Pt-Ni compound Pt₄Ni [I4/m, no. 87] by HISS -> largest spin moment on one atom 1.495 μB
strontium copper manganese selenide SrCuMnSe₃ [Cmcm, no. 63], (110) slab, 3.7 Å film by r2SCAN -> largest spin moment on one atom 4.088 μB
nickel copper oxide NiCu₃O₆ [Cmmm, no. 65], Mn on the Cu site (site 1 of 2), 1 in 9 by PBEsol (remark: doubtful: two programs disagree under PBEsol) -> largest spin moment on one atom 2.264 μB
LiTiSi₂O₆ [C2/c, no. 15] by HSE06 -> largest spin moment on one atom 0.764 μB
beta-Co2As2O7 [C2/m], (110) surface, 5.0 Å film by r2SCAN -> largest spin moment on one atom 2.599 μB
MnSnSb₂O₈(010) surface [Cmmm, no. 65], 6.8 Å film by HSE06 (remark: not the ground state) -> largest spin moment on one atom 4.357 μB
scandium manganese sulfide Sc₂MnS₄ [C2/m, no. 12] by PBEsol -> largest spin moment on one atom 4.045 μB; vs measured: Sc2MnS4 (cubic spinel, Fd-3m): ordered moment = 5.27 μB (single crystal, for Mn, 1.38 K, single-crystal neutron diffraction refinement)
Ga4Al2N5P [Cm], neutral Ga vacancy (site 3 of 4), 36-atom cell by PBEsol+SOC -> largest spin moment on one atom 0.333 μB, largest orbital moment on one atom, in size 0.000 μB